orthorhombic indium tin molybdenum oxide (In₂SnMoO₈) (Cmmm), (010) slab, 10.4 Å thick film by PBEsol → ionization potential 6.98 eV
orthorhombic cesium gold arsenide (Cs₂AuAs) (Cmcm), neutral missing Cs atom, 32-site supercell, all Δμ = 0 relative to the elemental phases by r2SCAN → formation energy E_f 1.17 eV
orthorhombic ordered In₀.₈Al₀.₂P₀.₄Sb₀.₆ (Imm2) by HSE06 → atomic volume 29.8 Å³/atom
orthorhombic ordered PtGe₀.₅Sn₀.₅(100) (Pmmn), 4.0 Å thick film by LDA → work function 4.88 eV
In4P3Sb (P1), neutral Sb-on-P antisite (site 1 of 3), 32-atom cell by GW (G0W0 from r²SCAN) → calculated maximum bandgap in the neighbourhood of the Fermi energy 0.493 eV, calculated E_LUMO − E_HOMO 0.493 eV
tetragonal VPd₂Zn intermetallic (P4/mmm), neutral missing Zn atom, 32 atoms per supercell by r2SCAN → average DOS within approximately ±0.4 eV of the Fermi level 0.679 states/eV per atom
monoclinic lutetium bismuth oxide (LuBiO₄) (C2/c), N atom occupying an O lattice site (3-fold site), 1 out of 16 by HSE06 → ΔE_sub 4.85 eV
cubic HfNiCuIn intermetallic (F4̄3m), Sc atom occupying a Hf lattice site, 1 out of 8 by r2SCAN → a 6.283 Å, ⟨d_NN⟩ (dopant site, 8-fold coordination) 2.758 Å, ΔV_atom/V_atom 0.173 %
monoclinic Al₂B₅N₇ (C2), Pb atom occupying an Al lattice site, 1 out of 6 by r²SCAN+rVV10 → ΔE_sub 10.30 eV
orthorhombic strontium magnesium oxide (SrMg₂O₃) (Immm), (010) slab, 4.1 Å thick film by r2SCAN → γ_surf 1.01 J/m2
Y3C2 (P-3m1), (11-20) surface, 3.6 Å film by HSE06 → calculated band gap 0.00 eV
monoclinic lanthanum gallium oxide (La₃GaO) (C2/m), (110) slab, 12.4 Å thick film by PBEsol → work function 2.50 eV
hexagonal ordered ScTe₀.₅S₀.₅(112̄0) (P6₃/mmc), 9.5 Å thick film by HISS (remark: doubtful: it includes the strain energy of another functional's geometry) → γ_surf 0.91 J/m2
tetragonal titanium ruthenium silicide (Ti₂RuSi₂) (P4/mbm), (100) slab, 9.2 Å thick film by HSE06 (remark: doubtful: it includes the strain energy of another functional's geometry) → γ_surf 2.56 J/m2
monoclinic Ti₇PtAg₄ intermetallic (C2/m) by r2SCAN (remark: doubtful: it includes the strain energy of another functional's geometry) → heat of formation -0.07 eV per atom
monoclinic AsNbO₄ (Pc), neutral antisite As on the Nb sublattice, 24 atoms per supercell by DD-r²SCANH → calculated maximum bandgap in the neighbourhood of the Fermi energy 3.566 eV, calculated E_LUMO − E_HOMO 3.566 eV
tetragonal Ca₄Sb₂N(100) (I4/mmm), 9.5 Å thick film by HSE06 → work function 4.24 eV
orthorhombic niobium platinum silicide (NbPtSi) (Pnma) by PET-OMat-S (machine-learned potential) → atomic volume 15.4 Å³/atom [experimental value: volume 15.00 Å³/atom (diffraction)]
ferroelectric lithium niobate, Ir atom occupying a Nb lattice site, 1 out of 8 by r2SCAN → M_tot per cell 2 μB, max. atomic spin moment m_s 0.928 μB
rhombohedral ScSiSe₃ (R3̄), isolated sheet, number of layers: 4 by HSE06+D3(BJ) → calculated minimum direct band gap 2.169 eV, direction-averaged hole mass m_h (harmonic mean) 3.586 m_e
D022 niobium trialuminide (I4/mmm), Ag atom occupying an Al lattice site (site 1 of 2), 1 out of 27 by PBEsol → ΔE_sub 1.37 eV
tetragonal LaRhSn₃ intermetallic (I4mm), neutral B interstitial defect, 25 atoms per supercell by r2SCAN → average DOS within approximately ±0.4 eV of the Fermi level 0.378 states/eV per atom
BaCaZn (I4mm) by vdW-DF3-opt2 → calculated band gap 0.00 eV
monoclinic Si₂CN₄ (Pc), Cr atom occupying a Si lattice site, 1 out of 8 by PBEsol → calculated maximum bandgap in the neighbourhood of the Fermi energy 1.079 eV, calculated E_LUMO − E_HOMO 1.079 eV